Simulation summary

crystal & symmetry & system & functional & remark & result & experiment \\
\hline
BaS2 & C2/c & - & WC & - & calculated E$_{gap}$ 1.22 eV & BaS2 (C2/c): optical gap 2.7 eV (give or take 0.1, taken as an indirect gap, at room temperature, from a Tauc plot of transmittance, on a polycrystalline film) \\
monoclinic Ga$_4$AlSb$_5$ & Cm, monoclinic & silicon incorporated on the antimony sublattice (site 1 of 5), 1 in every 15 substituted & LDA & doubtful: it includes the strain energy of another functional's geometry & substitution energy 0.64 eV & - \\